In the lab, ScSb (Fm-3m) shows a volume of 25.05 Å³/atom (diffraction). When rock-salt ScSb (space group Fm-3m) is calculated with LDA, the cell volume per atom is 23.6 Å3/atom.

When Zr2AgGa3 (space group R-3m) is calculated with PET-OMat-S (machine-learned potential), the lowest optical-branch frequency at the BZ center (negative for an imaginary mode) is 56.88 cm⁻¹.

When Y₂Ni₃MnGe₄ (space group P4̄m2) (-2.4% biaxial strain in the (001) plane) is calculated with r²SCAN, the theoretical band gap E_g is 0.00 eV.

We ran PBEsol on HfNb₃O₈ (space group R3̄m) (on the lattice of HfZr3O8) and found that its density of states within about 0.4 eV of the Fermi energy is 0.920 states/eV per atom.

When PdHgIn₄ (space group Imma) is calculated with PBEsol, the cell volume per atom is 23.8 Å3/atom.

We ran SCAN on CrFCl₂ (space group Immm) (-1% biaxial strain in the (001) plane) (remark: doubtful) and found that its electron effective mass is 1.26 m0.

When SnS₂ (space group Fd3̄m) (+2.4% shear strain between [001] and [110]) is calculated with HLE16 (remark: doubtful), the direction-averaged hole mass m_h (harmonic mean) is 1.294 m0.

When TiAsS₄ (space group P2/m) is calculated with HSE06+D3(BJ) (remark: doubtful: it includes the strain energy of another functional's geometry), the formation energy per atom is -0.77 eV per atom.